DFT results

We ran GGA-PBEsol on WP (I41md) and found that its longitudinal wave speed cL in a polycrystal is 5.853 km/s, its S-wave velocity of the polycrystalline material is 3.159 km/s and its θD from elastic constants is 432.7 K. When WP (Pnma) is measured, the Debye temperature is 472 K (single crystal, calorimetric, low-temperature specific heat). When Si5Ge4Sn (Imm2) is calculated with HSEsol, the calculated bandgap energy is 0.53 eV. We ran rVV10 on C6H16I2N2Pd (C2/c) (at 4 GPa) (remark: doubtful: the cell isn't fully relaxed) and found that its electron effective mass is 1.00 m_e. We ran HSE06 on Y3LuSc2O9 (P3m1) (on the lattice of La3LuSc2O9) and found that its mean NN distance is 2.265 Å and its mean bond length between the Y site and its 7 nearest neighbours is 2.430 Å.